As measured, ZnS (F-43m) has a formation enthalpy of -1.05 eV/atom (β). We ran r2SCAN+D3 on cubic zinc sulphide and found that its E_f is -1.0 eV atom⁻¹.
We ran LDA on tetragonal EuIr2Si2 [I4/mmm, #139] and found that its E_f is -1.0 eV atom⁻¹.
We ran optB88-vdW on TlSe-type thallium indium diselenide and found that its E_f is -0.5 eV atom⁻¹.
Experiment gives InCl (P213) a formation enthalpy of -186.2 kJ/mol (298.15 K). We ran vdW-DF2 on yellow indium(I) chloride and found that its E_f is -1.2 eV atom⁻¹.
When half-Heusler MnIrSn is calculated with vdW-DF-cx, the E_f is -0.1 eV atom⁻¹.
As measured, Y2S3 (P21/m) has a formation enthalpy of -1180 kJ/mol, or -2.446 eV/atom (298 K). We ran HSEsol on delta-Y2S3 [P21/m] and found that its E_f is -2.4 eV atom⁻¹.
When A15 Zr3Au [Pm-3n] is calculated with RPBE, the E_f is -0.3 eV atom⁻¹.
We ran optB86b-vdW on MnV2O4 [Fd-3m] and found that its E_f is -2.2 eV atom⁻¹.
We ran optB86b-vdW on Na2SrGeS4 [R3c] and found that its E_f is -1.3 eV atom⁻¹.
In the lab, PtGe (Pnma) shows a formation enthalpy of -91 kJ/mol, or -0.47 eV per atom (by direct synthesis calorimetry). We ran revPBE on MnP-type platinum monogermanide [Pnma, #62] and found that its E_f is -0.5 eV atom⁻¹.
When cubic Bi12TiO20 [I23, #197] is calculated with revPBE+D3, the E_f is -1.4 eV atom⁻¹.
As measured, BeBr2 (Ibam) has a formation enthalpy of -353.5 kJ/mol (298.15 K). We ran PBEsol on alpha-beryllium bromide and found that its E_f is -1.0 eV atom⁻¹.